Computed values

In (space group Im-3m) by DFT-PBEsol → atomic volume 25.9 Å3/atom [lab value: In (I4/mmm): volume = 25.49 Å³/atom (diffraction)]
Zn4B6O13 (space group I-43m) by sX-LDA → calculated maximum gap around the Fermi energy 5.340 eV, calculated HOMO-LUMO gap 5.340 eV [lab value: band gap = 5.8 eV]
MnFeSi2 (space group P21) by PBEsol+DMFT → largest long-lived d-shell local moment in the paramagnetic state 0.539 Bohr magnetons, highest instantaneous on-site magnetic moment of the d electrons 1.890 Bohr magnetons, quasiparticle mass enhancement 1.534
PdNi3GeSi3 (space group Pm), neutral Ge-site vacancy (VGe), 32-atom cell by DFT-PBEsol → DOS within ~0.4 eV of EF 0.305 states/eV per atom
Ba6PtS5 (space group C2/m) by PET-OMAD-S (machine-learned potential) → G_Hill 23.49 GPa, E_VRH 59.89 GPa, νH 0.275, polycrystalline P-wave velocity 3.844 km s⁻¹, transverse sound velocity vt of the polycrystalline aggregate 2.141 km s⁻¹, elastic-constant Debye temperature TD 223.9 K
SrNi2P2 (space group I4/mmm), (100) face, 7.8 Å film by DFT-PBEsol → calculated band gap 0.00 eV [lab value: bulk SrNi2P2 (Immm): band gap = 0 eV (a metal, no gap)]
Sr2Ag4Te3S (space group Amm2) by DFT (r2SCAN) → enthalpy of formation -0.82 eV/atom
2H-TaS2 (space group P63/mmc), Cl substituting for S, 1 in 16 by optB88-vdW (remark: doubtful: the cells may differ in a second way, such as a distortion that only some of them made, so their differences needn't come from the stated change) → DOS within ~0.4 eV of EF 0.537 states/eV per atom